Computed values

Compound & Symmetry & Case & Functional & Result & measured \\
\hline
Ag$_{3}$SCl & R3 & - & PET-MAD-S 1.6 (machine-learned potential) & elastic constant C44 8.22 GPa; Poisson's ratio (Hill average) 0.409; longitudinal speed of sound in a polycrystal 2.953 km/s; transverse speed of sound in a polycrystal 1.157 km/s; elastic Debye temperature 139.6 K & - \\
α-Co & P6$_{3}$/mmc & - & MEAM (force field) & elastic constant C44 68.77 GPa; Poisson's ratio (Hill average) 0.311; longitudinal speed of sound in a polycrystal 5.895 km/s; transverse speed of sound in a polycrystal 3.087 km/s; elastic Debye temperature 461.5 K & C44 75.5 GPa (single crystal, 300 K), Poisson's ratio 0.311 (hcp, polycrystal), longitudinal speed of sound 5.88 km/s (293 K), transverse speed of sound 3.049 km/s (298 K), Debye temperature 385 K (moderate-temperature value) \\
ordered Na$_{0.5}$Li$_{0.5}$TaO$_{3}$ & R3 & - & MACE-MPA-0 (machine-learned potential) & elastic constant C44 65.40 GPa; Poisson's ratio (Hill average) 0.222; longitudinal speed of sound in a polycrystal 5.348 km/s; transverse speed of sound in a polycrystal 3.198 km/s; elastic Debye temperature 463.8 K & - \\
CuCrS$_{2}$ & R-3m & - & PET-OMat-S (machine-learned potential) & elastic constant C44 7.61 GPa; highest zone-centre vibration of the computed cell 438.7 cm⁻¹; Poisson's ratio (Hill average) 0.367 & - \\
ordered In$_{1.5}$Al$_{0.5}$O$_{3}$ & R3 & - & MACE-MPA-0+D3(BJ) (machine-learned potential) & elastic constant C44 76.50 GPa & - \\
Sc2ZnAl & P4/mmm & - & SevenNet-l3i5 (machine-learned potential) & elastic constant C44 43.86 GPa; Poisson's ratio (Hill average) 0.361; longitudinal speed of sound in a polycrystal 5.344 km/s; transverse speed of sound in a polycrystal 2.495 km/s; elastic Debye temperature 314.0 K & - \\
2H-InAs & - & - & SevenNet-l3i5+D3(BJ) (machine-learned potential) & elastic constant C44 18.68 GPa; Poisson's ratio (Hill average) 0.329; Vickers hardness (empirical estimate) 3.144 GPa; longitudinal speed of sound in a polycrystal 3.847 km/s; transverse speed of sound in a polycrystal 1.942 km/s; elastic Debye temperature 212.1 K & InAs (F-43m): Poisson's ratio 0.3, Vickers hardness 3 GPa, longitudinal speed of sound 4.2 km/s, transverse speed of sound 2.35 km/s; InAs (sphalerite, F-43m): Debye temperature 249 K (0 K) \\
B2 YZn & Pm-3m & - & r²SCAN & elastic constant C44 50.17 GPa; Poisson's ratio (Hill average) 0.253; longitudinal speed of sound in a polycrystal 4.556 km/s; transverse speed of sound in a polycrystal 2.619 km/s; elastic Debye temperature 306.2 K & C44 47.3 GPa (single crystal, single-crystal measurement), Debye temperature 306.8 K (single crystal, from elastic constants, single-crystal elastic constants) \\
fcc Ir & Fm-3m & - & PBEsol & elastic constant C44 280.9 GPa; Poisson's ratio (Hill average) 0.243; longitudinal speed of sound in a polycrystal 5.607 km/s; transverse speed of sound in a polycrystal 3.267 km/s; elastic Debye temperature 446.7 K & C44 270 GPa (0 K), Poisson's ratio 0.26, longitudinal speed of sound 5380 m/s (fcc, 293 K), transverse speed of sound 3.14 km/s (cubic, 0 K), Debye temperature 420 K (low-temperature value) \\
ScS & Fm-3m & on the lattice of LaS & WC & elastic constant C44 17.54 GPa; Poisson's ratio (Hill average) 0.042 & - \\
Cu3Au-type NbIr$_{3}$ & - & - & PBE & elastic constant C44 246.1 GPa & - \\
ordered AgGa$_{0.5}$Al$_{0.5}$O$_{2}$ & P-3m1 & - & MACE-MPA-0 (machine-learned potential) & elastic constant C44 29.23 GPa; Poisson's ratio (Hill average) 0.317 & - \\
AgSn$_{3}$ & P-6m2 & - & MACE-MPA-0 (machine-learned potential) & elastic constant C44 5.14 GPa; Poisson's ratio (Hill average) 0.466; longitudinal speed of sound in a polycrystal 2.683 km/s; transverse speed of sound in a polycrystal 0.678 km/s; elastic Debye temperature 78.58 K & - \\
ordered TlBr$_{0.5}$I$_{0.5}$ & P4/mmm & - & PET-OMAD-S (machine-learned potential) & elastic constant C44 2.12 GPa & - \\
InGa$_{4}$AlAs$_{6}$ & R3 & - & PET-OMat-S+D3(BJ) (machine-learned potential) & elastic constant C44 30.15 GPa; Poisson's ratio (Hill average) 0.264; Vickers hardness (empirical estimate) 5.397 GPa; longitudinal speed of sound in a polycrystal 4.692 km/s; transverse speed of sound in a polycrystal 2.657 km/s; elastic Debye temperature 305.9 K & - \\
Hg$_{3}$S$_{2}$Se & P3m1 & at 3 GPa & PBEsol & elastic constant C44 10.25 GPa; Poisson's ratio (Hill average) 0.420; longitudinal speed of sound in a polycrystal 3.281 km/s; transverse speed of sound in a polycrystal 1.221 km/s; elastic Debye temperature 140.4 K & - \\